r2SCAN meta-GGA predicts that LaUO4 [I41/amd] has a largest atomic magnetic moment of 0.97 μB, a magnetic polarization J of 0.14 T and a FM stabilisation energy against the most favourable competing order of 5 meV per magnetic atom.
DFT (PBEsol) predicts that D8m Cr5Si3 has a formation energy of -0.36 eV/atom. In the lab, it shows a formation enthalpy of -211.4 kJ/mol, or -0.2739 eV/atom (tetragonal).
r2SCAN+rVV10 gives Sr2SiS4 [P21/m] a theoretical lowest direct bandgap of 3.49 eV. Experiment gives Sr2SiS4 (P21/m) an optical gap of 4.35 eV (roughly, the onset of absorption, at an unstated temperature, by diffuse reflectance, on a powder).
DD-r2SCANH with spin-orbit coupling predicts that YSbSe3 [P21/m] has a DD-r2SCANH minimum direct gap minus fundamental gap of 0.41 eV.
HSE06 hybrid DFT predicts that Ca7Ti8SnO24 [Cm] (no spin) has a V/N of 11.3 Å3/atom.
r2SCAN meta-GGA predicts that BaPtGa [P213] has a mass density of 8.23 g cm⁻³, an E_hull (compound itself excluded from the hull) of -93 meV per atom, a cohesive energy (E_coh) of 4.44 eV/atom and a density of states at the Fermi level of 0.62 per eV per atom.
r2SCAN meta-GGA gives a neutral zinc vacancy defect in ordered Mg0.75Zn0.25S [Pmn21] a change in net spin moment caused by a single vacancy of 0.00 μB.
r2SCAN meta-GGA predicts that Y5Nb2O12(001) [P-1] has a surface formation energy of 1.09 J/m².
r2SCAN meta-GGA gives Mn6Fe7 [Cm] a largest atomic magnetic moment of 3.12 μB, a magnetic polarization J of 0.00 T, a magnitude of the spin polarisation of the Fermi-level density of states of 0.00 % and a FM stabilisation energy against the most favourable competing order of -81.5 meV per magnetic atom.
r2SCAN meta-GGA gives ordered KTe0.5S1.5 [P21/c] a total magnetic moment per atom of 0.00 μ_B/atom.
r2SCAN meta-GGA gives HfIr2Zn [Fm-3m] a total magnetic moment per atom of 0.00 μ_B/atom.
HSE06 with spin-orbit coupling gives BaZn2As2 [P-3m1] a theoretical Eg of 0.83 eV. In experiments on BaZn2As2 (tetragonal ThCr2Si2-type (beta), I4/mmm), the band gap is 0.23 eV (ceramic, four-probe dc conductivity).
r2SCAN meta-GGA gives Pd5Zn2Al [Pbam] a bulk elastic modulus of 167 GPa.
r2SCAN meta-GGA predicts that Ti3CoN(011) [Cmcm] has a surface formation energy of 2.30 J/m².
r2SCAN meta-GGA gives TiTaCu [P4/nmm] a formation energy of -0.06 eV/atom.
r2SCAN meta-GGA predicts that TiNb2O7(40-1) [Cm] (remark: may be polar) has a surface formation energy of 1.07 J/m².